Calculated properties

Calculations on BiSbSe3 (space group No. 8) with r²SCAN+D3(BJ) (remark: doubtful: it includes the strain energy of another functional's geometry) yield an enthalpy of formation of -0.3 eV/atom.
With DFT-HSE06, we obtain for BiSb3Se3Te3 (space group No. 160) ((001)-plane biaxial strain: +1.6%) (remark: doubtful: the step to a band edge, which was taken from another method's bands, may not hold here) a calculated lowest direct bandgap of 0.214 eV.
Calculations on CsTiCl3 (space group No. 194) with DFT-PBE yield a length of lattice vector a of 7.641 Å, a lattice constant c of 5.656 Å, a crystallographic density Dx of 3.334 g cm⁻³, an average distance from each atom to its closest neighbor of 2.750 Å, a shortest Cs–neighbor distance in the first coordination shell of 3.660 Å and a maximum first-shell Cs–neighbour separation r_max of 3.822 Å.
Calculations on δ-WN (space group P-6m2) with MACE-MPA-0 (machine-learned potential) yield a stiffness matrix element C44 of 190.2 GPa.
With DFT-PBEsol, we obtain for NaCl-type CsF a static k value of 10. In experiments on it, the static permittivity is 8.08 (NaCl structure, 300 K).
With SevenNet-l3i5 (machine-learned potential), we obtain for HfSiO4 (space group No. 216) ((001)-plane biaxial strain: +1%) (remark: without LO-TO splitting) an ω_max(Γ) of 1045 cm-1. Measurements on unstrained HfSiO4 (I41/amd) find a highest zone-centre phonon of 1018 cm⁻¹ (Raman spectroscopy).
Calculations on TiCoPtRu (space group No. 47) with MACE-MPA-0 (machine-learned potential) yield an atomic volume of 14 Å^3/atom.
Calculations on Sr2CuCoO6 (space group No. 123) with PET-OMat-S (machine-learned potential) yield an atomic volume of 12 Å^3/atom.